optB88-vdW predicts that trigonal ordered MoSe1.5Te0.5 (P-3m1, #164) has a cell volume per atom of 23 Å³/atom. MACE-MPA-0 (machine-learned potential) gives orthorhombic Th2CoN3 (thorium cobalt nitride) (Immm, #71) a cell volume per atom of 14 Å³/atom. PBE+D3(BJ) gives trigonal Cd1 H2 O2 (P-3m1, #164) a cell volume per atom of 10 Å³/atom. In the lab, Cd1 H2 O2 (Cm) shows a volume of 9.85 Å³/atom (diffraction). MACE-MPA-0 (machine-learned potential) gives Al4PN3 (Cm) a cell volume per atom of 13 Å³/atom. rev-vdW-DF2 gives rhombohedral Mn3Te4 (manganese telluride) (R-3m, #166) a cell volume per atom of 22 Å³/atom. optB88-vdW gives rhombohedral S1 Se5 Zn6 (R3, #146) a cell volume per atom of 23 Å³/atom. PBEsol predicts that Cd4S3Se (Pmm2) (+0.8% biaxial strain in the (001) plane) has a cell volume per atom of 26 Å³/atom. PBE+D3(BJ) predicts that chalcopyrite LiInTe2 (I-42d) has a cell volume per atom of 32 Å³/atom. MACE-MPA-0+D3(BJ) (machine-learned potential) gives rhombohedral ordered Sc0.4In0.2Al0.4N (R3m, #160) a cell volume per atom of 10 Å³/atom. PET-OMAD-S (machine-learned potential) predicts that half-Heusler MgCuBi (F-43m) (+2.25% biaxial strain in the (110) plane) has a cell volume per atom of 22 Å³/atom. r2SCAN predicts that tetragonal calcium hydride (CaH2) (P4_2/mnm, #136) has a cell volume per atom of 16 Å³/atom. When CaH2 (Pnma) is measured, the volume is 12.25 Å³/atom (150 K, diffraction). PET-MAD-S 1.6 (machine-learned potential) gives hexagonal CaW6O18 (calcium tungsten oxide) (P6/mmm, #191) a cell volume per atom of 14 Å³/atom.